Calculated properties

compound	symmetry	case	theory	theoretical band gap [eV]	observed
Ca5MgTe5S	#8	-1.5% biaxial strain in the (100) plane	HSE12	2.55	-
Nb8Co4SnSb3	#8	on the lattice of Hf8Co4SnSb3	hybrid DFT (HSE06)	0.00	-
MnPdN2	#122	-3.6% uniaxial strain along [100]	WC	0.00	-
ZrHg2Sb	#119	-2.4% biaxial strain in the (001) plane	hybrid DFT (HSE06)	0.00	-
Ag7Cd	#225	-	DFT-PBEsol	0.00	-
NaLaRuH6	#216	-	hybrid DFT (HSE06)	3.72	-
GeSSe	#46	-	DSH+SOC	3.14	-
mercury chromite	#141	-1% biaxial strain in the (100) plane	GW (G0W0 from r2SCAN)	1.74	-
Mg2HgBN3	#139	-	DFT (LDA)	0.00	-
ordered Ga0.2Al0.8N	#87	-4.5% uniaxial strain along [100]	mBJ	4.64	-
FeCo5Ga4	#123	-0.8% biaxial strain in the (100) plane	DFT-PBEsol	0.00	-
Na2TlPS4	#121	-	DFT-PBEsol	2.60	-
SrSnSb2O8	C2/m	-	hybrid DFT (HSE06)	3.28	-
RbKSnCl6	#82	-	hybrid DFT (HSE06)	4.23	-
FrCsAu6Se4	C2/m	-	DFT (r2SCAN)	2.30	-
NiWO4	P2/c	-1% biaxial strain in the (010) plane	DFT (r2SCAN)	1.65	NiWO4 (P2/c): optical gap = 3.0 eV (from a Tauc plot that assumes an indirect gap, at room temperature, by optical absorption, on a platelet of compacted powder)